First-principles data

| formula | symmetry | case | method | result | lab value |
|---|---|---|---|---|---|
| dihafnium silicide (Hf2Si) | I4/mcm, No. 140 | lead substitutional on silicon, on 1 of 8 sublattice sites | DFT-r2SCAN | unit-cell parameter a 6.609 Å; c-axis lattice parameter 5.243 Å; average nearest-neighbor distance at the 10-coordinate dopant site 2.872 Å; lattice volume change on a per-atom basis 3.007 % | - |
| Al2Cu2Pd2TiZr | P-4m2, No. 115 | - | DFT-r2SCAN | unit-cell parameter a 4.369 Å; c-axis lattice parameter 6.299 Å | - |
| MgS5Te3Zn7 | Cm, No. 8 | arsenic substitutional on sulfur (site 4 of 5), on 1 of 10 sublattice sites | DFT-r2SCAN | unit-cell parameter a 27.54 Å; unit cell dimension b 3.963 Å; c-axis lattice parameter 7.068 Å; average nearest-neighbor distance at the 4-coordinate dopant site 2.396 Å; lattice volume change on a per-atom basis 0.533 % | - |
| Heusler Co2FeGe | Fm-3m, No. 225 | platinum substitutional on cobalt, on 1 of 16 sublattice sites | DFT-r2SCAN | unit-cell parameter a 5.751 Å; average nearest-neighbor distance at the 8-coordinate dopant site 2.574 Å; lattice volume change on a per-atom basis 2.495 % | - |
| H4FeNBr3 | P63 | - | DFT-r2SCAN | unit-cell parameter a 7.529 Å; c-axis lattice parameter 6.279 Å | a = 7.398, c = 6.331 Å (295 K, powder neutron diffraction) |
| indium(III) phosphate (InPO4) | I4_1/amd, No. 141 | - | DFT-r2SCAN | unit-cell parameter a 6.689 Å; c-axis lattice parameter 5.903 Å | - |
| CrMoN2NbW | P4mm, No. 99 | - | DFT-PBEsol | unit-cell parameter a 3.037 Å; c-axis lattice parameter 7.576 Å; mass per unit volume 10.76 g cm⁻³; average nearest-neighbour interatomic distance 2.079 Å; mean nearest-neighbour distance of Mo 2.154 Å; mean nearest-neighbour distance of W 1.989 Å | - |
| N8Ti3Zr5 | Cmm2, No. 35 | - | DFT-r2SCAN | unit-cell parameter a 6.323 Å; unit cell dimension b 8.945 Å; c-axis lattice parameter 6.315 Å | - |
| Ga6N2PAs3 | P1 | C substituting for N (site 2 of 2), 1 in 4 | DFT-r2SCAN | unit-cell parameter a 3.647 Å; unit cell dimension b 6.483 Å; c-axis lattice parameter 9.900 Å; average nearest-neighbor distance at the 4-coordinate dopant site 2.020 Å; lattice volume change on a per-atom basis 0.081 % | - |
| Ba2CuGe4Pt3 | C222, No. 21 | nickel substitutional on platinum (4-fold site), on 1 of 9 sublattice sites | DFT-r2SCAN | unit-cell parameter a 6.360 Å; unit cell dimension b 6.380 Å; c-axis lattice parameter 10.10 Å; average nearest-neighbor distance at the 4-coordinate dopant site 2.442 Å; lattice volume change on a per-atom basis -0.899 % | - |
| CrF6MgRb | P312, No. 149 | nickel substitutional on chromium, on 1 of 6 sublattice sites | DFT-r2SCAN | unit-cell parameter a 5.216 Å; c-axis lattice parameter 6.111 Å; lattice volume change on a per-atom basis -0.132 % | - |
| La2AgBi | P4/mmm | - | DFT-r2SCAN | unit-cell parameter a 5.377 Å; c-axis lattice parameter 4.183 Å | - |